First-principles data

[r2SCAN+D3(BJ)] tungsten molybdenum vanadium sulfide WMo2VS8 [#44], (010)-plane biaxial strain: -3.6%: cell length a = 3.056 Å, b-axis length = 24.64 Å, c lattice constant = 5.296 Å, mass density = 5.689 g/cm³, avg. NN distance rNN = 2.353 Å, shortest S–neighbor distance in the first coordination shell = 2.315 Å
[GGA-PBEsol] strontium titanium chromium telluride Sr2TiCrTe6 [#164]: net spin moment = 0.27 μB/atom
[PET-OMat-S (machine-learned potential)] delta-NbN: bulk modulus = 269 GPa [experimental value: bulk modulus = 348 GPa]
[GGA-PBE] intermetallic Ag2Cu3Al3 [#187]: V/N = 15.8 A^3/atom
[GGA-PBE] L12 Fe3Pt [Pm-3m], +2% biaxial strain in the (001) plane, other dimensions held: avg. NN distance rNN = 2.666 Å, shortest Pt–neighbor distance in the first coordination shell = 2.666 Å, largest Pt–ligand distance in the first coordination shell = 2.692 Å
[GGA-PBEsol] nickel oxide NiO [#166]: elastic stiffness constant C44 = 104.5 GPa, largest local spin magnetic moment μ_spin = 1.263 μB, isotropic Poisson ratio (VRH) = 0.345, polycrystalline longitudinal elastic wave velocity vl = 6.790 km s⁻¹, aggregate shear-wave velocity VS = 3.301 km s⁻¹, elastic Debye temperature θD = 536.0 K [experimental value: ordered moment = 2 μB (rhombohedral, for Ni, neutron diffraction), Poisson's ratio = 0.28 (single crystal, 298 K, Voigt-Reuss-Hill average of measured pseudocubic elastic constants), longitudinal speed of sound = 6.58 km/s (trigonal, single crystal, 296 K, Hill average from single-crystal constants, ultrasonic pulse), transverse speed of sound = 3.651 km/s (trigonal, single crystal, 296 K, Hill average from single-crystal constants, ultrasonic pulse), Debye temperature = 579.2 K (trigonal, single crystal, 296 K, from elastic constants, ultrasonic pulse)]
[GGA-PBEsol] Li2SnWS6 [R3]: ΔHf = -0.67 eV/atom
[r²SCAN] Si5GeN8 [Cc], +2.25% shear strain between [001] and [010] (remark: doubtful): hole eff. mass (directional harmonic avg.) = 1.391 m_0
[LDA] intermetallic Al2Au [#140] (remark: doubtful: it includes the strain energy of another functional's geometry): ΔHf = -0.27 eV/atom [experimental value: Al2Au (Fm-3m): formation enthalpy = -30.2 kcal/mol (298 K)]
[GGA-PBEsol] manganese indium oxide Mn3InO6 [#146] (remark: not the ground state): net spin moment = 1.20 μB/atom
[r²SCAN] TaSbSe5 [I4mm]: average DOS within approximately ±0.2 eV of the Fermi level = 0.424 states/eV per atom
[GGA-PBE] intermetallic Ca3Fe4Ga4 [#217]: ΔHf = -0.24 eV/atom